CuAgTe₄O₁₀ (P1̄, No. 2) | MACE-MPA-0+D3(BJ) (machine-learned potential) | formation energy: -1.04 eV/atom
AuBiOTe (P4/nmm, tetragonal) | r²SCAN | calculated band gap: 0.26 eV
K2GaBC2 (C2/m) | GGA-PBEsol | average volume per atom: 14.4 A^3/atom
Ag$_{3}$BiS$_{4}$ (I-42m, tetragonal) | rev-vdW-DF2 | average volume per atom: 25.5 A^3/atom
RbCd$_{3}$ZnPAs$_{2}$ (Pmm2, orthorhombic), lattice fixed to that of RbMg$_{3}$ZnPAs$_{2}$ | r²SCAN | average nearest-neighbor distance: 2.753 Å | ⟨d$_{NN}$⟩ (Cd site, 4-fold coordination): 2.704 Å
zirconium triselenide (ZrSe$_{3}$) (P2$_{1}$/m, monoclinic) | GFN1-xTB (tight binding) | lowest q = 0 optical phonon frequency ν$_{opt}$ (minus sign if imaginary): 47.10 cm-1
ordered In$_{0.25}$Ga$_{0.75}$P (R3m, rhombohedral) | r²SCAN (remark: without LO-TO splitting) | highest-frequency Γ mode without LO–TO splitting: 385 cm-1
In3Ga2N5 (Imm2) | PET-MAD-S 1.6 (machine-learned potential) | formation energy: -0.30 eV/atom
CuCdAlS3 (Cm) | r²SCAN | bulk modulus B: 76 GPa
NiCu3 (Pmmm) | BLYP | N(E) within ~0.2 eV of E$_{F}$: 0.487 states/eV per atom | average Fermi velocity: 5.033 10⁵ m/s
RbBrCl2 (R-3m) | r²SCAN | average volume per atom: 30.6 A^3/atom
perovskite LiNiH$_{3}$ | LDA | N(E) within ~0.2 eV of E$_{F}$: 0.133 states/eV per atom
Ir7Ru (P-6m2) | OFR2 | N(E) within ~0.4 eV of E$_{F}$: 1.147 states/eV per atom | alloy formation energy referenced to the P63/mmc phases of ruthenium and iridium: -29.25 meV/atom
yttrium monoaluminate (YAlO$_{3}$) (Imma, orthorhombic), -3% strain applied along the [100] axis | r²SCAN+D3(BJ) | lowest q = 0 optical phonon frequency ν$_{opt}$ (minus sign if imaginary): 85.18 cm-1 | mean electronic dielectric constant ε$_{∞}$: 3.941 | long-wavelength refractive index n$_{∞}$ averaged over polarisation directions: 1.985 [experiment: unstrained YAlO3 (Pnma): refractive index = 1.97 (mean index); unstrained YAlO3 (orthorhombic distorted perovskite (Pbnm), Pnma): electronic permittivity = 3.677 (single crystal, along a, 300 K, spectroscopic ellipsometry)]
NbVRu$_{2}$ (P4/mmm, tetragonal) | GGA-PBEsol | formation energy: -0.16 eV/atom
SrLaIr (P3m1, trigonal) | GGA-PBEsol | product of resistivity and electron mean free path along the c direction: 36.30 10⁻¹⁶ Ω m² | Poisson's ratio (Voigt–Reuss–Hill average): 0.329 | longitudinal sound velocity v$_{l}$ (polycrystalline): 2.424 km s⁻¹ | transverse acoustic velocity v$_{T}$ in polycrystalline form: 1.223 km s⁻¹ | elastic Debye temperature θ$_{D}$: 125.6 K
YInF4 (C2/c) | GGA-PBEsol | CBM effective mass: 0.56 m0
LiTCB (LiBC$_{4}$N$_{4}$) (P-43m, cubic) | r²SCAN+D3(BJ)-ATM | average volume per atom: 16.3 A^3/atom
CoNiCuSn2 (P3m1) | LDA | formation energy: -0.05 eV/atom
Cs$_{4}$KCuO$_{2}$Te (P4/mmm, tetragonal) | GGA-PBEsol | CBM effective mass: 0.42 m0
selenium disulphide (SeS$_{2}$) (C2, monoclinic), +1.5% strain applied along the [010] axis | MACE-MPA-0+D3(BJ) (machine-learned potential) (remark: doubtful: it relaxed to a cell whose proportions differ from the given one's by over 8%) | average volume per atom: 27.5 A^3/atom
Na$_{3}$LiH$_{4}$Se$_{4}$ (P1, triclinic) | r²SCAN+D3(BJ) (remark: doubtful: it includes the strain energy of another functional's geometry) | formation energy: -0.70 eV/atom
VAl (Pmma) | GGA-PBEsol | formation energy: -0.20 eV/atom
GaSc$_{2}$In$_{2}$N$_{5}$ (C2/m, monoclinic) | r²SCAN | formation energy: -0.86 eV/atom